According to PET-OMAD-S (machine-learned potential), a neutral Hf vacancy (V_{Hf}) in trigonal HfTi3C2 (P-3m1) (36-atom host supercell, chemical potentials taken from the elemental phases) has a formation energy E_f of 5.03 eV.
At the r2SCAN+D3(BJ) level, a substitutional Al impurity at the Cd site (Al_{Cd}) (site 2 of 4) in trigonal Cd4S3Se (P3m1) (25% Al-doped) shows a calculated largest energy gap near the Fermi level of 1.392 eV and a calculated HOMO-LUMO gap of 0.000 eV.
According to PBEsol, CuAg3In4Te8 (Cm) has a density of states N(E) averaged over approximately EF ± 0.4 eV of 0.126 states/eV per atom and a ΔH_mix relative to AgInTe2 (Pmn21) and CuInTe2 (Pmn21) of 1.173 meV atom⁻¹.
According to MACE-MPA-0+D3(BJ) (machine-learned potential), trigonal Ga8Te3Se5 (P3m1) has a shear modulus (VRH average) of 19.52 GPa, an isotropic Young's modulus in the Voigt–Reuss–Hill (VRH) scheme of 49.08 GPa, an elastic constant C11 of 76.14 GPa, an elastic constant C12 of 23.30 GPa, an elastic constant C13 of 15.66 GPa and an elastic constant C33 of 50.13 GPa.
According to MACE-MPA-0 (machine-learned potential), triclinic La4AlSbSeS (P-1) has a bulk modulus B0 of 56 GPa.
At the r2SCAN level, As substituting for S in a sheet of TaS2 (12.5% As) (remark: doubtful: the cells may differ in a second way, such as a distortion that only some of them made, so their differences needn't come from the stated change) shows a WF of 5.99 eV.
At the LDA level, the (11-20) surface of rock-salt SnTe (Fm-3m) (4.4 Å film) shows a CBM depth below vacuum of 4.06 eV. In the lab, SnTe (cubic, Fm-3m) shows an electron affinity of 4.5 eV (298 K).
At the PBEsol level, the (11-20) surface of SrPtAl2 (R-3m) (10.8 Å film) (remark: doubtful) shows a density of states N(E) averaged over approximately EF ± 0.2 eV of 0.757 states/eV per atom.
According to TM, Ni substituting for Pt (site 5 of 5) in WPt12Cu3 (P4/mmm) (4.17% Ni) has a density of states N(E) averaged over approximately EF ± 0.4 eV of 0.849 states/eV per atom, a DOS spin polarization near EF of -3.47 %, a net spin magnetic moment per cell of 1.343 μ_B and a max. atomic spin moment ms of 0.767 μ_B.
At the HISS+SOC level, the (11-20) facet of rhombohedral MgBiO3 (R-3) (slab thickness = 5.6 Å) shows a valence band maximum below the vacuum level of 8.04 eV.
At the GFN1-xTB (tight binding) level, orthorhombic Sn (Cmcm) shows a volume per atom of 37.2 A^3/atom. When Sn (I41/amd) is measured, the volume is 27.06 Å³/atom (298 K, diffraction).
At the r2SCAN level, orthorhombic In4P3As (Pmm2) shows a length of lattice vector a of 4.213 Å, a cell length b of 8.429 Å and a c-axis lattice parameter of 5.950 Å.
According to HSE06+D3(BJ), SiGeSb2Se6 (R3) has an orientationally averaged effective hole mass (harmonic average) of 0.327 m_e and a ΔH_mix relative to SiSbSe3 (R-3) and GeSbSe3 (R-3) of -0.985 meV atom⁻¹.
According to LDA, a substitutional Zn impurity at the Al site (Zn_{Al}) in chalcopyrite LiAlTe2 (substituted fraction x = 1/10) (remark: doubtful: it includes the strain energy of another functional's geometry) has a substitution energy of 1.34 eV.
At the PET-OMat-S+D3(BJ) (machine-learned potential) level, the (110) surface of K5HBr4 (I4/mmm) (13.0 Å film) shows an E_surf of 0.17 J/m².
At the PBEsol level, the (010) facet of orthorhombic MoCS (Cmc21) (slab thickness = 5.0 Å) shows a mean distance to the closest neighbouring atom of 1.878 Å, a distance between the top and bottom atomic planes of the slab of 3.636 Å and a smallest interatomic separation of 1.775 Å.